{"formula": "C4H3Cl2NS", "sg": "No. 14", "case": "under 1.5 GPa", "xc": "PET-OMAD-S+D3(BJ) (machine-learned potential)", "remark": "without LO-TO splitting", "top zone-centre optical mode [cm^-1]": 3146}
{"formula": "Bi2 Cl1 La1 O4", "sg": "No. 123", "xc": "AM05", "calculated energy gap [eV]": 1.26, "experimental value": "Bi2 Cl1 La1 O4 (P21/c): band gap = 2.79 eV (powder, optical absorption edge)"}
{"formula": "Mo1 Se1 Te1", "sg": "No. 12", "xc": "rev-vdW-DF2", "calculated energy gap [eV]": 0.00}
{"formula": "H5 K2 Sc1", "sg": "No. 123", "xc": "LDA", "B0 [GPa]": 18}
{"formula": "cinnabar-type mercury telluride", "xc": "TASK", "calculated energy gap [eV]": 1.07, "experimental value": "HgTe (zincblende, F-43m): band gap = 0.0 eV (298 K, zero-gap, direct)"}
{"formula": "Ca2Ag5Al2", "sg": "P4/mmm", "xc": "GGA-PBEsol", "formation energy from the elements [eV per atom]": -0.21}
{"formula": "Cd2 Pt1 Y3", "sg": "No. 164", "xc": "TASK", "DOS within ~0.2 eV of EF [states/eV per atom]": 0.492}
{"formula": "Hf3SSe2Te3", "sg": "P3m1", "case": "+1.6% biaxial strain in the (0001) plane, other dimensions held", "xc": "r2SCAN+rVV10", "mean nearest-neighbor separation [Å]": 2.747, "distance from hafnium to the closest atom in its first coordination shell [Å]": 2.563, "longest center-to-vertex distance in the Hf coordination polyhedron [Å]": 2.868}
{"formula": "carbon dioxide", "sg": "No. 136", "xc": "MACE-MPA-0+D3(BJ) (machine-learned potential)", "remark": "doubtful: it relaxed to a cell whose proportions differ from the given one's by over 8%", "lowest q = 0 optical phonon frequency ν_opt (minus sign if imaginary) [cm^-1]": 70.29}
{"formula": "C2 Li1 O6 Ru1", "sg": "No. 148", "xc": "PBEsol+SOC", "calculated energy gap [eV]": 0.00}
{"formula": "Al1 Cs1 Se3", "sg": "No. 9", "xc": "GGA-PBEsol", "formation energy from the elements [eV per atom]": -0.90}
{"formula": "Fe15 Mn1", "sg": "No. 221", "xc": "r²SCAN", "remark": "doubtful: the run may have ended in a false, metastable or unconverged electronic or spin state", "largest single-site spin moment (m_max) [μB]": 3.488}
{"formula": "Al1 As3 B2", "sg": "No. 186", "xc": "MACE-MPA-0 (machine-learned potential)", "average volume per atom [Å³ per atom]": 16.8}
{"formula": "Sc5AuAg4", "sg": "P4/mmm", "xc": "WC", "calculated energy gap [eV]": 0.00}
{"formula": "argutite (germanium dioxide)", "xc": "MACE-MPA-0 (machine-learned potential)", "Hill-averaged shear modulus GH [GPa]": 129.6, "polycrystalline Young's modulus (Hill) [GPa]": 320.8, "elastic stiffness coefficient c11 [GPa]": 275.3, "elastic stiffness coefficient c12 [GPa]": 139.3, "elastic stiffness coefficient c13 [GPa]": 146.4, "elastic stiffness coefficient c33 [GPa]": 474.8, "experimental value": "shear modulus = 150.8 GPa (rutile structure, 298 K, isotropic average), Young's modulus = 378 GPa (tetragonal), C11 = 337.2 GPa (single crystal, ultrasonics), C12 = 188.2 GPa (rutile structure, 298 K), C13 = 187.4 GPa (rutile structure, 298 K), C33 = 599.4 GPa (single crystal, ultrasonics)"}
{"formula": "spinel zinc gallate", "xc": "RS-DDH", "calculated energy gap [eV]": 4.94}